First-principles data

NaTe in Pbam by r2SCAN meta-GGA => calculated Eg 0.42 eV
In₃Se₂S₂(0 0 1) surface in C2/m, monoclinic, d_slab = 19.9 Å by r2SCAN meta-GGA => calculated Eg 0.00 eV
RhPt₂ in I4₁/amd, tetragonal by GGA-PBEsol => calculated Eg 0.00 eV
CeAl, thin (110)-oriented layer, ~9 Å thick, outermost Ce replaced by Y by GGA-PBEsol => calculated Eg 0.00 eV
HfWN(112̄0) surface in P3m1, trigonal, d_slab = 4.7 Å by HSE06 hybrid DFT => calculated Eg 0.00 eV
PtS2 in P63mc, sheet, 2 layers by HSE06+D3(BJ) => calculated Eg 1.94 eV; vs experiment: PtS2 (P-3m1): optical gap = 1.6 eV (nanostructure, 1 layer)
LiBaP(112̄0) surface in P6₃/mmc, hexagonal, d_slab = 11.2 Å by HSEsol => calculated Eg 1.26 eV
InAlSe₃ in R3m, rhombohedral, isolated sheet, 1 monolayer by HSEsol => calculated Eg 1.62 eV
VAu(0 1 0) surface in P2₁/m, monoclinic, d_slab = 6.9 Å by HSE06 hybrid DFT => calculated Eg 0.00 eV
Ca₂Sc₂Sb₂P(1 0 0) surface in I4/mmm, tetragonal, d_slab = 4.8 Å by HSE06 hybrid DFT => calculated Eg 0.00 eV
BaGa₃(101̄1) surface in P6₃/mmc, hexagonal, d_slab = 7.3 Å by HSE06 hybrid DFT => calculated Eg 0.00 eV
LaPtPdIn(112̄0) surface in R3m, rhombohedral, d_slab = 4.6 Å by GGA-PBEsol => calculated Eg 0.00 eV
Ti₃CN₂(0 1 0) surface in Cmcm, orthorhombic, d_slab = 12.7 Å by HSE06 hybrid DFT => calculated Eg 0.00 eV
GeS₂(0 1 0) surface in Fdd2, orthorhombic, d_slab = 20.7 Å by HISS => calculated Eg 3.26 eV; vs experiment: bulk GeS2 (amorphous): optical gap = 3.15 eV
Al2AsBi in I-42d by HSE12+SOC => calculated Eg 1.26 eV
Hf₂TaSe₆ in R3̄, rhombohedral by vdW-DF-C09 => calculated Eg 0.00 eV
Sc₃AsSe in P2₁/m, monoclinic by HISS => calculated Eg 0.00 eV
CsPbI₃(1 1 0) surface in Cmcm, orthorhombic, d_slab = 9.0 Å by HSE12s => calculated Eg 3.19 eV
Mg₃Zr₄, thin (101)-oriented layer, roughly 9 Å in thickness, corresponding to a {771} face of the cubic parent by r2SCAN meta-GGA => calculated Eg 0.00 eV
ε-InSe in P6̄m2, hexagonal, isolated sheet, 1 monolayer by PBEsol+D3(BJ) => calculated Eg 1.55 eV; vs experiment: InSe (P-6m2): optical gap = 1.9 eV (film, 2 layers, 300 K, photoluminescence)
Pt2Ni3Sn4 in P3m1, (11-20) surface, 6.2 Å film by HSE06 hybrid DFT => calculated Eg 0.00 eV
Na4Cd4As3P in P-43m by GGA-PBEsol => calculated Eg 0.00 eV
BaCuCoF₆(1 0 0) surface in C2, monoclinic, d_slab = 11.2 Å by HISS => calculated Eg 3.47 eV
Ti4Al3 in Cmmm by GGA-PBEsol => calculated Eg 0.00 eV